Calculated properties

formula, space group, case, experimental value, method, remark, result
AuPtTi2, #65, -, -, MACE-MPA-0 (machine-learned potential), -, cell volume per atom 16.2 Å³/atom
I6InNa2Sc, #146, -, -, AK13, -, calculated energy band gap 2.18 eV
Mg2GeO4, Imma, -, "Mg2GeO4 (Fd-3m): highest zone-centre phonon 777 cm⁻¹ (powder, Raman)", PET-OMat-S (machine-learned potential), without LO-TO splitting, highest phonon wavenumber at q = 0 (without LO–TO splitting) 671 cm-1
La3NOS2, C2/m, +2.25% shear strain between [100] and [010], -, DFT (PBEsol), -, E(ε) − E(0) 1.467 meV atom⁻¹; shearing stress 0.938 GPa
zinc blende aluminum arsenide, -, P = 1.5 GPa, "AlAs (zinc blende, F-43m) at ambient pressure: highest zone-centre phonon 363 cm⁻¹ (Raman)", DFT (PBEsol), without LO-TO splitting, highest phonon wavenumber at q = 0 (without LO–TO splitting) 362 cm-1
Al2Ga3Lu, #164, -, -, DFT (r2SCAN), doubtful, directionally averaged bare plasma frequency 4.851 eV; unscreened plasma energy in the basal plane 5.310 eV; orientation-averaged ρλ product 22.27 10⁻¹⁶ Ω m²
YAsO3, R3m, -, -, PET-MAD-S 1.6 (machine-learned potential), -, cell volume per atom 17.4 Å³/atom
CrB-type zirconium monosilicide, -, uniaxial [010] strain of +1.2%, -, PET-OMat-S (machine-learned potential), -, E(ε) − E(0) 2.245 meV atom⁻¹; applied uniaxial stress (σ > 0 for tension) 3.358 GPa